Computed values

PET-MAD-S 1.6 (machine-learned potential) predicts that the (11-20) face of AlAsInSb (space group #160) (7.8 Å slab) has a surface energy γ of 0.4 J m⁻².

MACE-MPA-0 (machine-learned potential) gives MnFeNi (space group P3m1) a volume of 11 Å³/atom.

WC predicts that the (110) face of NbP (space group #109) (7.0 Å slab) (remark: doubtful: it includes the strain energy of another functional's geometry) has a surface energy γ of 2.5 J m⁻².

SCAN predicts that the (11-20) face of AlInSb2 (space group #156) (6.7 Å slab) has an E_vac − E_CBM of 4.5 eV.

LDA predicts that an As-on-S substitution (As_S) (site 3 of 4) in MoS4W (space group #160) (1-in-16 doping, with +1% equibiaxial strain parallel to (0001)) has a calculated widest DOS gap near the Fermi level E_F of 0.242 eV and a calculated occupied-unoccupied gap of 0.000 eV. In experiments on Mo0.5W0.5S2 (R3m), the band gap is 2.2 eV (nanostructure, 1 layer, 295 K, scanning tunnelling spectroscopy).

PBEsol+D3(BJ) predicts that the (0001) surface of In (space group P63/mmc) (8.3 Å film) has an average DOS within approximately ±0.2 eV of the Fermi level of 0.470 states/eV per atom.

PBE gives FeRu (space group #12) an average DOS within approximately ±0.4 eV of the Fermi level of 1.129 states/eV per atom.

r2SCAN predicts that Ga2InMn9 (space group #189) has a calculated band-gap energy of 0.0 eV.

MACE-MPA-0 (machine-learned potential) predicts that Ti substituting for Ta in TaNbCo6 (space group P4/mmm) (1 in 4) has a substitution energy E_sub of -0.1 eV.

PBE predicts that an O-on-F substitution (O_F) in FMn2N (space group #166) (1 out of 7) (remark: not the ground state) has an average DOS within approximately ±0.4 eV of the Fermi level of 0.523 states/eV per atom, a spin polarization near the Fermi level of -3.82 %, a total spin moment m_s of the cell of 42.38 Bohr magnetons and a maximum spin magnetic moment on a single atom of 3.602 Bohr magnetons.

PBE gives the (11-20) face of AuInTe2 (space group #160) (4.5 Å slab) an E_vac − E_CBM of 3.7 eV.

PBEsol predicts that the (001) face of Ge2MnNi2 (space group #63) (9.9 Å slab) (remark: doubtful: it includes the strain energy of another functional's geometry) has a surface energy γ of 1.0 J m⁻².

r2SCAN predicts that a Ga-on-Si substitution (Ga_Si) (site 1 of 2) in GePt8Si3 (space group #12) (16.7% Ga substitution) has a unit-cell parameter a of 8.192 Å, a length of lattice vector b of 11.34 Å, a c-axis lattice parameter of 4.095 Å, a mean distance between the dopant and its 8 nearest neighbours of 2.526 Å and a ΔV/V (per-atom volumes) of 0.393 %.

PBEsol gives a neutral Al antisite on the In site (Al_In) in AlIn3P4 (space group #215) (32 atoms per supercell) an average outward movement of the atoms coordinating the defect site of -0.136 Å and a maximum atomic displacement in the host lattice of 0.136 Å.

PBEsol gives the (110) surface of AgInTe2 (space group I-42d) (6.8 Å film) a surface energy γ of 0.3 J m⁻².

PBE predicts that a Si-on-P substitution (Si_P) in In2NP (space group #115) (1 out of 8) has a unit-cell parameter a of 3.871 Å, a c-axis lattice parameter of 5.593 Å, a mean distance between the dopant and its 4 nearest neighbours of 2.552 Å and a ΔV/V (per-atom volumes) of 0.551 %.

PBEsol predicts that the (11-20) face of Sb2SrZn2 (space group #164) (6.7 Å slab) has an E_vac − E_CBM of 3.3 eV.

PBEsol+U gives the (110) surface of NbFeSb (space group F-43m) (16.8 Å film) (remark: doubtful: it includes the strain energy of another functional's geometry) a surface energy γ of 2.2 J m⁻².

GFN1-xTB (tight binding) gives Re substituting for W in ZrWS3Se (space group P3m1) (1 in 4) (remark: doubtful: it relaxed to a cell whose proportions differ from the given one's by over 8%) an average DOS within approximately ±0.4 eV of the Fermi level of 0.323 states/eV per atom.

SevenNet-0+D3(BJ) (machine-learned potential) predicts that CdCl8Li5Na (space group #71) has a compression modulus of 35 GPa.

PBE predicts that the (110) face of HfO4Ti (space group #141) (7.2 Å slab) has an E_vac − E_CBM of 4.5 eV.

PBE gives HfTaC2 (space group P4/mmm) an average DOS within approximately ±0.2 eV of the Fermi level of 0.265 states/eV per atom and a mean magnitude of the group velocity on the Fermi surface of 8.086 10⁵ m/s.

PET-OMat-S (machine-learned potential) predicts that a neutral Te monovacancy (v_Te) (next to 3 V) in FeTe4V (space group #187) (vs. pure elements, 24 atoms/cell) (remark: doubtful: it includes the strain energy of another functional's geometry) has an E_form of 1.4 eV.

PBEsol gives the (010) face of Al2As3Ga4Sb3 (space group #8) (6.3 Å slab) a mean nearest-neighbour distance of 2.508 Å, a film thickness measured between the outermost atomic centers of 4.897 Å and a shortest interatomic distance of 2.436 Å.